First-principles data

RuVLi3O5 in No. 2; PBE+U; net magnetic moment μ 0.10 Bohr magnetons per atom
GaS in R-3m, -3% uniaxial strain along [1-100]; PET-MAD-S 1.6+D3(BJ) (machine-learned potential) (remark: without LO-TO splitting); maximum zone-center phonon frequency (no LO-TO splitting) 374 cm⁻¹; vs lab value: GaS (3R rhombohedral R-3m): highest zone-centre phonon 362 cm⁻¹ (film, Raman)
NiCo2Rh in No. 156; PET-OMat-S (machine-learned potential); bulk elastic modulus 193 GPa
ordered Hf0.25Zr0.5Ti0.25N in No. 10, +2.4% biaxial strain in the (001) plane; r²SCAN; length of lattice vector a 5.617 Å; b 3.254 Å; c 5.440 Å; density ρ 8.276 g/cm^3; mean NN distance 2.251 Å; min. N–1NN distance 2.233 Å
GeS in No. 160; optB86b-vdW; cell volume per atom 20.3 A^3/atom; vs lab value: GeS (Pnma): volume 20.48 Å³/atom (diffraction)
InNaO in P4/mmm; SevenNet-l3i5 (machine-learned potential); bulk elastic modulus 37 GPa
PtCo3Si4 in Amm2, +1% biaxial strain in the (010) plane; MACE-MPA-0 (machine-learned potential); E(ε) − E(0) 1.448 meV/atom; average in-plane stress (tensile positive) 1.943 GPa
BiSbI6, sheet, -1% uniaxial strain along a shortest lattice vector; HSE; calculated direct band gap 3.043 eV
ScGaAl6N8 in C2/m, -1.5% biaxial strain in the (100) plane; AM05; calculated direct band gap 2.886 eV
Mn3Co9O16 in P-4m2; r²SCAN; maximum atom-resolved spin moment 4.350 μB
V3Ni2Sr5O14 in No. 164; PBE+U; net magnetic moment μ 0.04 Bohr magnetons per atom
B2 ZnAu in No. 221; GGA-PBEsol; cell volume per atom 15.3 A^3/atom; vs lab value: volume 15.58 Å³/atom (diffraction)
ordered Hg0.5Mg0.5Se0.5Te0.5 in No. 123; GGA-PBEsol; electronic density of states near the Fermi level (within about 0.2 eV) 0.273 states/eV per atom; average vF 7.666 10⁵ m/s
Sn4Ge2SeTe5 in No. 156; SevenNet-0 (machine-learned potential); cell volume per atom 30.8 A^3/atom
2H-WSe2 in No. 194, -1.2% biaxial strain in the (0001) plane; vdW-DF-C09; cell volume per atom 19.9 A^3/atom; vs lab value: unstrained WSe2 (P63/mmc): volume 20.15 Å³/atom (diffraction)
CdBr2, sheet, +0.75% biaxial strain in its plane; GGA-PBE; E(ε) − E(0) 0.423 meV/atom; avg. in-plane σ2D (tension > 0) 0.255 N/m
Pb3Ge5 in No. 156; RPBE (remark: doubtful: it includes the strain energy of another functional's geometry); E_form 0.24 eV atom⁻¹
gamma-MoC; r²SCAN; cell volume per atom 10.3 A^3/atom
ordered Hf0.75Zr0.25N in No. 166, +2% biaxial strain in the (10-10) plane; GGA-PBE; length of lattice vector a 3.196 Å; c 32.24 Å; density ρ 11.73 g/cm^3; mean NN distance 2.263 Å; min. Hf–1NN distance 2.239 Å; first-shell Hf bond distance (max.) 2.304 Å
Zn2PtTi in No. 225; MACE-MPA-0 (machine-learned potential); lowest q = 0 optical phonon frequency ν_opt (minus sign if imaginary) 93.46 cm⁻¹
ordered AgGa0.5Al0.5O2 in No. 164; SCAN; calculated VBM–CBM gap 1.45 eV
GaAlO3 in P21, -0.75% uniaxial strain along [100]; GGA-PBE; E(ε) − E(0) 0.190 meV/atom; uniaxial stress (tension positive) -0.599 GPa
Pd2CuSn in P21/m, on the lattice of Ag2CuSn; GGA-PBEsol; mean NN distance 2.733 Å; average distance from the Pd site to its 12 nearest neighbors 2.914 Å
ordered Sc0.75Ga0.25N in No. 69; GGA-PBEsol; density ρ 5.014 g/cm^3; mean NN distance 2.182 Å; length of lattice vector a 6.226 Å; b 8.876 Å; c 12.49 Å
skutterudite Ru4CeP12, at 4 GPa; GGA-PBEsol (remark: doubtful: the gap is so narrow that the bands may be crossed or inverted); calculated direct band gap 0.080 eV; vs lab value: Ru4CeP12 (filled skutterudite, Im-3) at ambient pressure: band gap 0.08 eV (NMR)
ordered CdS0.25Se0.5Te0.25 in No. 6; GGA-PBEsol; density ρ 5.567 g/cm^3; mean NN distance 2.601 Å; length of lattice vector a 7.057 Å; b 4.327 Å; c 7.496 Å; angle β between the conventional lattice vectors a and c 90.12 deg
Ga3As2Sb in No. 10; r²SCAN; electronic density of states near the Fermi level (within about 0.4 eV) 0.476 states/eV per atom
ordered CsAgBr1.5Cl1.5 in No. 42; PET-OMAD-S (machine-learned potential); cell volume per atom 29.1 A^3/atom
As2S3 in No. 12, on the lattice of As2Se3; SevenNet-l3i5+D3(BJ) (machine-learned potential); lowest q = 0 optical phonon frequency ν_opt (minus sign if imaginary) -69.50 cm⁻¹
MoSSe, sheet; PW91; calculated VBM–CBM gap 1.53 eV
AlB3N4 in No. 44, at 1 GPa; PBE+D3(BJ) (remark: doubtful); me* 0.89 mₑ
AgCu5I6 in Pm; SevenNet-l3i5 (machine-learned potential); cell volume per atom 29.1 A^3/atom